DFT results

formula, space group, case, lab value, method, remark, highest optical phonon frequency at Γ [1/cm]
rhombohedral Be3Cd2Zn2Te7, R3m, -, -, PET-OMAD-S (machine-learned potential), without LO-TO splitting, 480
LaRh2PtB, P4/mmm, -, -, GGA-PBEsol, without LO-TO splitting, 551
tetragonal AgCu5, P4/mmm, -1.5% [110] uniaxial strain, -, r²SCAN, "doubtful: the k-mesh, or the interpolation on it, may be too coarse; without LO-TO splitting", 244
2H-tungsten diselenide, -, +0.75% isotropic strain within the (0001) plane, unstrained WSe2 (P63/mmc): highest zone-centre phonon 310 cm⁻¹ (resonant Raman scattering), rev-vdW-DF2, without LO-TO splitting, 298
monoclinic Rb2PbCd2Se4, C2/m, "ε = +3% along [010], all other strain components zero", -, r²SCAN, without LO-TO splitting, 196
SnCl2, C2/m, -1.2% biaxial strain in the (100) plane, -, LDA, without LO-TO splitting, 238
orthorhombic Ni5Sn, Cmmm, -, -, r²SCAN, without LO-TO splitting, 260
orthorhombic iodine trifluoride (IF3), Cmc21, pressure: 1 GPa, -, PET-MAD-S 1.6+D3(BJ) (machine-learned potential), doubtful: this method may have relaxed the cell to another structure than the given one; without LO-TO splitting, 588
tetragonal BeZnS2, P-4m2, -, -, PET-OMat-S (machine-learned potential), without LO-TO splitting, 552
rhombohedral Cs3AsS3, R3m, -, -, r2SCAN+D4, without LO-TO splitting, 366
monoclinic LaAlSeS, Pm, -, -, MACE-MPA-0 (machine-learned potential), without LO-TO splitting, 273
cubic ZrCoNiZn, F-43m, +1% [111] uniaxial strain, -, HSE06, without LO-TO splitting, 232
bromargyrite (silver bromide), -, -, "highest zone-centre phonon 79 cm⁻¹ (290 K, far-infrared reflection)", GGA-PBEsol, without LO-TO splitting, 88
fluorite-type PtAl2, Fm-3m, +1.12% shear strain between [001] and [110], -, MEAM (force field), without LO-TO splitting, 404
orthorhombic ordered Cd0.2Zn0.8Se0.8Te0.2, Imm2, -, -, HSE06, without LO-TO splitting, 229
tetragonal Sr4ZnTl, P4/mmm, -, -, AM05, without LO-TO splitting, 119
SbNO, Cc, -, -, BEEF-vdW, without LO-TO splitting, 812
tetragonal Zr2MoAu, P4/mmm, -, -, HSE06, without LO-TO splitting, 236
rhombohedral SrVF6, R-3m, +2% isotropic strain within the (11-20) plane, -, r²SCAN, "doubtful: the cells may differ in a second way, such as a distortion that only some of them made, so their differences needn't come from the stated change; without LO-TO splitting", 631
tetragonal RbLiCdS2, I-4m2, -, -, PET-MAD-S 1.6+D3(BJ) (machine-learned potential), without LO-TO splitting, 342
monoclinic RbGeH2, C2, -, -, GGA-PBEsol, without LO-TO splitting, 1729
tetragonal CdSn4Se5, I4/m, -, -, r²SCAN, doubtful: the cell's symmetry or starting geometry may have kept it from a lower structure; without LO-TO splitting, 140
In3NAs2, P3m1, -2% biaxial strain in the (10-10) plane, -, PET-MAD-S 1.6 (machine-learned potential), without LO-TO splitting, 525
tetragonal Mg2Sc2Cu4B, I4/mmm, -, -, GGA-PBEsol, without LO-TO splitting, 603